Computed values

Pd₅ZnBi (P4/mmm, #123) was studied in PET-MAD-S 1.6 (machine-learned potential), where its atomic volume equals 17.1 Å³ per atom. TlLiHgTe₂ (I4̄m2, #119) was studied in AM05, where its atomic volume equals 29.2 Å³ per atom. Within Stillinger-Weber (force field), ordered Cd₀.₂₅Hg₀.₇₅Se (R3m, #160) is found to have a second-order elastic constant C44 of 19.29 GPa, a ν_VRH of 0.319, a longitudinal wave velocity of the polycrystalline aggregate of 3.255 km/s, a transverse acoustic velocity vT in polycrystalline form of 1.680 km/s and a Debye temperature from elastic constants of 184.3 K. Within vdW-DF-cx, Zr₄MoGa (P4/mcc, #124) is found to have an average DOS within approximately ±0.4 eV of the Fermi level of 1.085 states/eV per atom. La₄AsS₃ (R3̄m, #166) was studied in r2SCAN, where its calculated density equals 5.691 g/cm^3, its average distance from each atom to its closest neighbor equals 2.973 Å, its unit cell dimension a equals 4.224 Å, its c-axis length equals 41.17 Å and its mean distance between the sulfur site and the 6 closest atoms equals 2.971 Å. Ta5NbC3 (P31m) was studied in PET-OMAD-S (machine-learned potential), where its Hill-averaged shear modulus GH equals 104.9 GPa, its Young's modulus (Voigt–Reuss–Hill average) equals 272.2 GPa, its second-order elastic constant C11 equals 409.7 GPa, its second-order elastic constant C12 equals 111.2 GPa, its second-order elastic constant C13 equals 141.4 GPa and its second-order elastic constant C33 equals 404.0 GPa. In₄GaAlN₃As₃ (Cm, #8) (under 15 GPa pressure) was studied in r2SCAN (remark: doubtful: the cell's symmetry or starting geometry may have kept it from a lower structure), where its atomic volume equals 16.2 Å³ per atom. Ta₂O₅ (C2/m, #12) (+1.5% shear deformation between [001] and [010]) was studied in HSE06, where its onset energy of strong light absorption (abs. coeff. 10/μm) equals 5.219 eV, its optical reflectance for 589 nm light equals 8.610 %, its real refractive index (589 nm) equals 1.831, its extinction coefficient κ (λ = 589 nm) equals 0.000, its real refractive index (193 nm) equals 2.080 and its extinction coefficient κ (λ = 193 nm) equals 0.581. Experiment gives unstrained Ta2O5 (phase not stated) a refractive index of 2.24 (single crystal, at 514.5 nm). Within r2SCAN, In₆GaN₆Sb (R3m, #160) is found to have an average DOS within approximately ±0.4 eV of the Fermi level of 0.109 states/eV per atom. PbO (F-43m) was studied in optB88-vdW, where its E_f equals -1.08 eV per atom. In the lab, PbO (phase not stated) shows a formation enthalpy of -50.3 kcal/mol (298 K). Nb2Co3Al (P4/mmm) (+1.5% biaxial strain in the (110) plane) was studied in PBEsol, where its atomic volume equals 13.0 Å³ per atom. Within PBEsol+SOC, Mn₂RhAuSb₂ (P4̄m2, #115) is found to have an average DOS within approximately ±0.2 eV of the Fermi level of 0.312 states/eV per atom, a max. atomic spin moment ms of 3.813 μ_B and a maximum absolute local orbital moment of 0.029 μ_B. Within HSE03, Sr₂InBi₅ (I4/mmm, #139) (initialized in the I4/mmm phase) is found to have an atomic volume of 31.6 Å³ per atom. Within PBEsol, CoNi2Cd (P4/mmm) is found to have a lowest zone-centre optic mode frequency (negative when imaginary) of 109.7 cm⁻¹. Within GW (G₀W₀@r2SCAN), Se (Pnnm, #58) is found to have a computed minimum direct energy gap of 2.462 eV. Experimentally, Se (P3221) has a smallest direct gap of 1.95 eV (at an unstated temperature). Within r2SCAN, Ge₅SnSe₄Te₂ (Pmm2, #25) is found to have an atomic volume of 25.9 Å³ per atom. W4IrPt3 (Fmm2) was studied in BEEF-vdW, where its computed band gap equals 0.00 eV. Sc₅IrIn₄ (P4/mmm, #123) (under biaxial strain of +0.5% in the (001) plane) was studied in r2SCAN, where its average DOS within approximately ±0.2 eV of the Fermi level equals 0.741 states/eV per atom, its energy difference ΔE with respect to the unstrained lattice equals -0.047 meV per atom and its average in-plane normal stress (+ tensile, − compressive) equals 0.289 GPa. Within PBEsol, Mg₄Pb (P3̄m1, #164) is found to have a computed band gap of 0.00 eV. Within PBEsol, RbMgAs (P4/nmm) is found to have a Debye temperature from elastic constants of 237.7 K. LiZrCoSi (F4̄3m, #216) was studied in r2SCAN, where its mh* (harmonic average over directions) equals 1.150 m0, its Hill-averaged shear modulus GH equals 91.59 GPa, its Young's modulus (Voigt–Reuss–Hill average) equals 228.8 GPa, its second-order elastic constant C11 equals 262.7 GPa and its second-order elastic constant C12 equals 96.70 GPa. Lu₃AlO₆ (R3, #146) (under 9 GPa pressure) was studied in PBEsol, where its atomic volume equals 11.4 Å³ per atom. CaAg₆Ge₂ (P4/mmm, #123) was studied in PBEsol, where its lowest zone-centre optic mode frequency (negative when imaginary) equals 62.44 cm⁻¹. Ga₂Sn₄BiAs (Aem2, #39) (under biaxial strain of +1.2% in the (001) plane) was studied in LDA, where its computed band gap equals 0.00 eV.